When the product complex for the gas-phase ligand-exchange reaction IrF₆ + SiH₂Cl₂ → IrHF₅ + SiHCl₂F (spin multiplicity 4) is calculated with ωB97M-V//ωB97X-D3(BJ) (remark: not checked against measurements; strong spin-orbit coupling is left out), the enthalpy relative to the separated reactants at 298 K is -168.6 kJ mol⁻¹.
When B19 WIr (Pmma) is calculated with r2SCAN+SOC (remark: not checked against measurements), the total Fermi surface area, summed over both spins is 36.1 Å⁻², the vF (Fermi-surface average) is 6.22 ×10⁵ m/s and the density of states at the Fermi level is 0.587 states/(eV atom).
When chlorine substituting for oxygen in amorphous indium gallium oxide with In:Ga = 1:5 (O site, pre-defect bonds 1.85/1.86 Å to Ga and 2.18 Å to In, EF = EC, vs. ½Cl₂ and ½O₂) is calculated with HISS (remark: a learned potential made the glass; not checked against measurements; one site in one model), the energy of formation for charge state +1 is 2.76 eV.
When the reaction O-H* + HfCl4 → O-HfCl3* + HCl at a full inhibitor layer of acetic acid (bound by AcOH + OH* → C2H3O2* + H2O; 5.6 per nm²), less one molecule per cell, on Cu native-oxide surrogate, Cu₂O(100) with 5.6 bridging OH per square nanometer (supercell area of 1.43 nm²) is calculated with HSE06-D3(BJ)//r2SCAN+rVV10 (remark: not checked against measurements), the ΔE_rxn (separated reactants → separated products) is -1.17 eV.
We ran ωB97M-V//ωB97X-D3(BJ) on gaseous Re(O)H (name: hydridooxorhenium) (remark: not checked against measurements) and found that its vertical detachment energy of the anion is 1.74 eV.
In experiments on AsNiRh (P4/nmm), a = 3.565, c = 6.161 Å (tetragonal, Cu2Sb type). We ran r2SCAN on AsNiRh (P4/nmm) and found that its lattice constant a is 3.584 Å and its unit cell dimension c is 6.109 Å.
We ran scalar-relativistic MP2 on the Si + Br system (two neutral atoms in free space) (lowest state identified, atoms colliding head-on, vs. initial relative kinetic energy) (remark: not checked against measurements) and found that its r_min at 1 eV is 1.685 Å, its r_min at 3 eV is 1.621 Å, its r_min at 10 eV is 1.476 Å, its r_min at 30 eV is 1.272 Å, its r_min at 100 eV is 0.982 Å and its r_min at 300 eV is 0.722 Å.
We ran r2SCAN on amorphous indium zinc oxide (In:Zn = 1:3 in atomic ratio) with interstitial hydrogen (charge state q = +1, hydroxyl with r(O–Zn) = 1.96, 2.03, 2.12 Å and r(H···O) = 1.64 Å to the next O) (remark: a learned potential made the glass; this method's wavenumbers just missed their lab check) and found that its harmonic ν(O-H) is 2834 cm⁻¹, its O-H bond length is 1.011 Å and its Bader charge of H is 0.63 e.
When the reaction Mo(MeCp)(CO)2(NO) → C8H6MoNO3* + H* (by C-H scission; Mo(MeCp)(CO)2(NO) = dicarbonyl(methylcyclopentadienyl)(nitrosyl)molybdenum) on clean (0001) facet of Co (supercell area of 0.84 nm²) is calculated with RPBE//r2SCAN+rVV10 (remark: not checked against measurements; other bonds change too), the energy change of reaction from isolated reactants to adsorbed products is 0.96 eV.
When Cl on O's site in amorphous InGaZnO4 of low density (5.53 g/cm³) (at an O site originally bonded to Ga at 1.81 Å, Ga at 1.90 Å, In at 2.14 Å) is calculated with r2SCAN (remark: a learned potential made the glass; not checked against measurements; one site in one model; the ion has left its site, so it's more like an interstitial near a neutral vacancy), the charge-state transition level (+/-) under the CBM is -0.68 eV.
When the gas-phase reaction Al(CH3)2Cp → Al(cyclo[CCHCHCHCH])(CH3) + CH4 is calculated with transition-state theory on ωB97M-V//PBE0-D3(BJ) with Lindemann falloff (remark: this method missed its lab check on main-group rates), the log10(k/s⁻¹) at 300 °C and 100 Pa N₂ is -13.2.
We ran PBEsol on r2SCAN+rVV10 geometries on a free-standing (1̄11) slab of monoclinic (P21/c) HfO₂ with 2 cation layers (in-plane cell optimized, areas taken as A0 (as cut), no surface passivation) (remark: not checked against measurements) and found that its surface energy σ (mean of both faces) is 1.08 J/m2, its E − E(bulk monoclinic P21/c) is 732.7 meV per cation and its magnitude of the vacuum-level offset between the two faces is 0.00 eV.
We ran harmonic transition-state theory on RPBE//rev-vdW-DF2 on the dissociation of adsorbed SiFI₃ into adsorbed SiI₃ and F on the Ni/Si-terminated NiSi(111) surface (remark: the path may rise further; only an estimate, as no saddle converged; further bonds break past the saddle; the reactant is unbound in this method, so this means little) and found that its 200 °C forward rate constant, log10(k/s⁻¹) is 6.7, its 300 °C forward rate constant, log10(k/s⁻¹) is 7.7 and its 400 °C forward rate constant, log10(k/s⁻¹) is 8.4.
Experiment gives PdF3 (R-3) an ordered moment of 1.75 μB (powder, for Pd, neutron diffraction). We ran rev-vdW-DF2 on PdF3 (R-3c) (remark: open d shells are described poorly without a U; only collinear orders in a small cell were searched) and found that its net moment m per formula unit is 0.70 μ_B and its highest magnetic moment on any atom is 0.49 μ_B.
We ran ωB97M-V/SMD//B3LYP-D4 on the oxidation of the Ge–Si bond in the SiGe cluster model GeH(SiH₃)(OH)-SiH₃ by HO₂⁻ in water (3 additional explicit waters, etchant concentration 1 mol L⁻¹, via a stepwise oxidation mechanism, not the lowest route located) (remark: this method missed its lab check; the vibrations don't confirm a saddle; ωB97M-V's barriers for Ge and SiGe are far above those from measured etch rates) and found that its ΔG‡ at 25 °C (maximum rise in G from the reactants or any prior minimum) is 37.5 kJ mol⁻¹.
When a free-standing (110) nanofilm (thickness 0.43 nm) of Mo₃Si (Pm3̄n) (5-layer slab, Si-terminated on both sides) is calculated with r2SCAN (remark: this method missed its lab check on elements' work functions), the work function is 4.61 eV.
When an adsorbed palladium cluster of 2 atoms on single-layer WSe₂ (minimum-energy surface-parallel geometry) is calculated with r2SCAN+rVV10, the minimum Pd-Pd interatomic distance in the cluster is 3.02 Å, the shortest bond length to surface Se is 2.39 Å, the Σq_Bader over the cluster atoms is 0.08 e, the net spin magnetization of the cluster by Hirshfeld partitioning is 0.0 μ_B and the adhesion energy relative to the free cluster frozen in its supported geometry (positive = bound) is 3.75 eV.
We ran HSE06 on a Si dangling bond (backed by three O) with added NH2 near the interface of SiO2 on Si(001) (3.1 Å into the a-SiO₂ from interface 1) (remark: one site in one model; shallow levels aren't counted; a lower structure may be missing) and found that its stable defect charge state q from VBM to CBM of Si is 0.00 e.
When the reaction MoH2Cp2* → MoH2(Cp)* + (Cp)* on Mo(110) precovered with 6.8 O per nm² (1.75 nm² cell) is calculated with r2SCAN+rVV10//rev-vdW-DF2 (remark: the same calculation in rev-vdW-DF2 missed its lab check on clean surfaces' barriers), the activation energy from the adsorbed reactant is 0.06 eV and the apparent activation barrier, referenced to the gas-phase reactant is -3.32 eV.
We ran B3LYP-D4/C-PCM with no outer waters on aqueous [Sb(OH)5(H2O)] (octahedral, singlet) and found that its shortest Sb–OH bond length is 1.984 Å, its maximum Sb–OH bond distance is 2.001 Å and its Sb–O(water) bond distance is 2.286 Å.
When Fe substituting for Ge in quartz-type GeO₂ is calculated with DD-RSH-CAM (remark: this method missed its lab check on levels), the emission linewidth at room temperature for electron capture by the 0 charge state is 0.80 eV.
When the 8-formula-unit BaTiO₃ perovskite supercell with 6 Sn substituted for Ti (single SQS, relaxed to zero stress) is calculated with HSE06 on r2SCAN+rVV10 geometries (remark: not checked against measurements), the energy with respect to 0.25 BaTiO₃ + 0.75 BaSnO₃ in their perovskite phases is -0.5 meV per formula unit.
When an ordered alloy with scandium at a site fraction x = 1/6 on the aluminum sublattice of AlN (P6₃mc) (wurtzite phase, neutral Al₅ScN₆ cell with P31m symmetry) is calculated with PBEsol, the average lattice constant a (per host unit cell) is 3.189 Å and the mean cell parameter c, normalised to the host cell is 4.995 Å.
We ran B3LYP-D4/C-PCM with no outer waters on [Fe(C₃H₂O₄)(H₂O)₄] in aqueous solution (octahedral, quintet, ligand bound by 2 carboxyl O; ligand, in any protonation state: malonate) and found that its d(O–H) of the most positively charged hydrogen is 0.971 Å, its zero point energy EZP is 395.0 kJ mol⁻¹ and its Fe coordination number is 6.